DFT results

Ca₅Au₂ [C2/c, No. 15], uniaxial strain ε = -2.4% along [010]; r2SCAN; lattice constant a 16.92 Å; lattice constant b 6.748 Å; lattice constant c 7.810 Å; density 4.467 g/cm³; mean distance to the nearest neighbour 3.016 Å; shortest distance from Au to its first shell of neighbours 2.987 Å [measured: Ca5Au2 (C2/c): a = 16.857, b = 6.809, c = 7.746 Å (diffraction, on the paper's own axes)]
PrAg2Ga2 [I4/mmm]; PET-OMat-S (machine-learned potential); volume 21.1 Å³ per atom
Ta7Rh6 [R-3m]; OFR2; density of states within about 0.4 eV of the Fermi level 0.851 states/eV per atom
Ni₅Si [Cmmm, No. 65], +1.6% isotropic strain within the (001) plane; r2SCAN; density of states within about 0.2 eV of the Fermi level 0.816 states/eV per atom; spin polarisation near the Fermi level -51.72 %; largest spin moment on one atom 0.429 μB
CeIr₂P₂ [I4/mmm, No. 139]; PET-OMat-S (machine-learned potential) (remark: without LO-TO splitting); top optical phonon 423 cm⁻¹
BeTe [F-43m]; HSE06; volume 22.3 Å³ per atom
urea (CH₄N₂O) [P4̄2₁m, No. 113]; rVV10; hole mass (harmonic mean over directions) 4.758 m_e
rocksalt TiC, uniaxial strain ε = -0.5% along [110]; LAK; density of states within about 0.2 eV of the Fermi level 0.117 states/eV per atom
ordered CuIn₀.₅Al₀.₅STe₀.₅Se₀.₅ [P1, No. 1]; PBEsol; mean electron mass 0.10 electron masses
Hf₂WV₂Se₁₀ [P3̄m1, No. 164]; LDA; net moment 0.09 μB per atom
BeCd₃S₄ [I4̄2m, No. 121]; r2SCAN-L; volume 22.2 Å³ per atom
BaSiS3 [C2/m]; PET-OMat-S (machine-learned potential); lowest optical phonon at the zone centre (negative if imaginary) 51.70 cm⁻¹
CaGaAsO [P6₃mc, No. 186], applied [0001]–[11̄00] shear of +0.75%; HSE06; theoretical smallest direct gap 2.486 eV; hole mass (harmonic mean over directions) 0.229 m_e; energy relative to the unstrained cell 0.104 meV/atom; shear stress 0.228 GPa
MoP2 [Cmc21], +1.5% uniaxial strain along [100]; r2SCAN; density of states within about 0.2 eV of the Fermi level 0.170 states/eV per atom; energy relative to the unstrained cell 2.750 meV/atom; uniaxial stress, positive in tension 3.962 GPa
PbGe₃Te₄ [R3m, No. 160], external pressure of 1 GPa; r2SCAN; volume 29.8 Å³ per atom
PtCo₂CuAl₄ [R3̄m, No. 166]; PBEsol; density of states within about 0.2 eV of the Fermi level 0.333 states/eV per atom
Al₆NP₄As [P3m1, No. 156], external pressure of 2 GPa; MS1; median energy of the optical transitions 5.589 eV
hcp Ru [P63/mmc], -0.75% uniaxial strain along [11-20]; EAM (force field); energy relative to the unstrained cell 1.124 meV/atom; uniaxial stress, positive in tension -3.506 GPa
CaCu2Te2 [P-3m1]; r2SCAN; energy of formation -0.73 eV per atom
NbIr₂ [Cmcm, No. 63]; HSE06 (remark: doubtful: it includes the strain energy of another functional's geometry); energy of formation -0.57 eV per atom
RbPrS₂ [R3̄m, No. 166]; r2SCAN; volume 29.7 Å³ per atom [measured: volume = 29.44 Å³/atom (293 K, diffraction)]
Cr₅W₂ [I4/mmm, No. 139]; PET-OMat-S (machine-learned potential); volume 13.0 Å³ per atom
Ca3Fe2O5Cl2 [I4/mmm]; r2SCAN; volume 14.4 Å³ per atom
ZrCr₂Se₈ [P3̄m1, No. 164], in the unit cell of ZrMo₂Se₈; r2SCAN+D3(BJ); density of states within about 0.4 eV of the Fermi level 0.634 states/eV per atom